Calculations on cubic O<sub>3</sub>SrTi (space group Pm-3m, no. 221) with DFT-LDA yield an average electronic part of the relative permittivity of 6.354, a polarization-averaged long-wavelength refractive index of 2.521 and a n<sub>e</sub> − n<sub>o</sub> of 0.000. Experimentally, it has an electronic permittivity of 6.1 (refractive index squared) and a refractive index of 2.41 (visible light). Experimentally, O3SrTi (phase not stated) has a size of the birefringence of 0.0024 (single crystal, fully 18O-substituted, approximate low-temperature maximum, under 1.40 kV/cm along [110], rotating analyzer). Calculations on B1 BrNa with DFT (PBEsol) yield an average electronic part of the relative permittivity of 2.937, a polarization-averaged long-wavelength refractive index of 1.714 and a n<sub>e</sub> − n<sub>o</sub> of 0.000. In experiments on BrNa (Fm-3m), the electronic permittivity is 2.59 and the refractive index is 1.641 (at 589 nm, 298 K). With DFT (PBE), we obtain for zinc-blende AlN an average electronic part of the relative permittivity of 4.619. Measurements on it find an electronic permittivity of 4.2 (zinc blende). With DFT (PBEsol), we obtain for AlInN<sub>6</sub>Sc<sub>4</sub> (space group Pm, no. 6) (remark: doubtful) an average electronic part of the relative permittivity of 9.213. Calculations on Hg<sub>2</sub>Te<sub>3</sub>Zn (space group C2, no. 5) with DFT (PBE) (remark: doubtful) yield an average electronic part of the relative permittivity of 13.17 and a polarization-averaged long-wavelength refractive index of 3.629. Calculations on α-CsCl (space group Pm-3m) with DFT (PBE) yield an average electronic part of the relative permittivity of 2.745, a polarization-averaged long-wavelength refractive index of 1.657 and a n<sub>e</sub> − n<sub>o</sub> of 0.000. Experimentally, it has an electronic permittivity of 2.6 (square of refractive index) and a refractive index of 1.619 (long-wavelength limit, n infinity; eightfold-coordinated structure). With DFT (PBEsol), we obtain for N<sub>2</sub>SiZn (space group R3m, no. 160) (remark: doubtful) an average electronic part of the relative permittivity of 6.101. Calculations on Mg<sub>3</sub>O<sub>5</sub>Zn<sub>2</sub> (space group R-3m, no. 166) with AM05 yield an average electronic part of the relative permittivity of 3.873. Calculations on B1 HLi (-1% equibiaxial strain in (001)) with DFT (PBE) yield an average electronic part of the relative permittivity of 4.459, a polarization-averaged long-wavelength refractive index of 2.112 and a n<sub>e</sub> − n<sub>o</sub> of 0.023. As measured, unstrained HLi (Fm-3m) has an electronic permittivity of 3.6 (low temperature) and a refractive index of 1.9 (prism indices at 436-589 nm extrapolated to infinite wavelength). With DFT (PBEsol), we obtain for ZrSiO4 (space group Cmmm) an average electronic part of the relative permittivity of 4.587 and a polarization-averaged long-wavelength refractive index of 2.142. When ZrSiO4 (phase not stated) is measured, the electronic permittivity is 3.8 (from refractive index squared). When ZrSiO4 (zircon, I41/amd) is measured, the refractive index is 1.923 (at 589 nm, approximate). Calculations on zinc-blende AlAs with DFT-LDA yield an average electronic part of the relative permittivity of 9.564. When AlAs (F-43m) is measured, the electronic permittivity is 8.16 (300 K). With DFT (PBE), we obtain for AlInN<sub>2</sub> (space group P3m1, no. 156) (+0.5% equibiaxial strain in (0001)) (remark: doubtful) an average electronic part of the relative permittivity of 6.393 and a polarization-averaged long-wavelength refractive index of 2.528. Calculations on chalcopyrite AgAlTe<sub>2</sub> (under biaxial strain of +1.6% in the (001) plane, other dimensions fixed) with DFT (PBE) (remark: doubtful) yield an average electronic part of the relative permittivity of 8.894 and a polarization-averaged long-wavelength refractive index of 2.982. With DFT (PBE), we obtain for Mg<sub>4</sub>S<sub>2</sub>SeTe (space group P3m1, no. 156) (-1.5% equibiaxial strain in (0001)) (remark: doubtful) an average electronic part of the relative permittivity of 4.684 and a polarization-averaged long-wavelength refractive index of 2.164. Calculations on Ag<sub>2</sub>F<sub>6</sub>Pt (space group P-3m1, no. 164) with DFT (PBE) yield an average electronic part of the relative permittivity of 3.653, a polarization-averaged long-wavelength refractive index of 1.911 and a n<sub>e</sub> − n<sub>o</sub> of -0.040. Calculations on GaN<sub>6</sub>Sc<sub>5</sub> (space group C2/m, no. 12) with DFT (PBEsol) (remark: doubtful) yield an average electronic part of the relative permittivity of 10.96 and a polarization-averaged long-wavelength refractive index of 3.311.